First-principles data

[r²SCAN] cinnabar-type HgTe (remark: without LO-TO splitting): ω_max(Γ) = 176 cm⁻¹; vs measured: HgTe (zinc blende, F-43m): highest zone-centre phonon = 116 cm⁻¹ (film, 1.5 K, resonant Raman scattering)
[GGA-PBEsol] Pb₃Sn₂SeTe₄ in R3m (remark: without LO-TO splitting): ω_max(Γ) = 135 cm⁻¹
[r2SCAN+D3(BJ)-ATM] RbPtO6I in P312 (remark: without LO-TO splitting): ω_max(Γ) = 670 cm⁻¹
[r²SCAN] SnGeSi₄ in I-4m2, shear strain of +2.4% between the [110] and [001] directions (remark: without LO-TO splitting): ω_max(Γ) = 468 cm⁻¹
[MACE-MPA-0 (machine-learned potential)] VAu₄ in I4/mmm, biaxially strained by +1.5% in the (001) plane (remark: without LO-TO splitting): ω_max(Γ) = 198 cm⁻¹
[GGA-PBEsol] Ag₂Se in P-3m1 (remark: without LO-TO splitting): ω_max(Γ) = 120 cm⁻¹
[PET-MAD-S 1.6 (machine-learned potential)] Ga₂B₃As₃Sb₂ in Imm2, under an applied pressure of 16 GPa (remark: without LO-TO splitting): ω_max(Γ) = 701 cm⁻¹
[PET-MAD-S 1.6 (machine-learned potential)] SrMgZnGa₂ in I-4m2, (110) biaxial strain, ε∥ = +1.5%, ε⊥ = 0 (remark: without LO-TO splitting): ω_max(Γ) = 236 cm⁻¹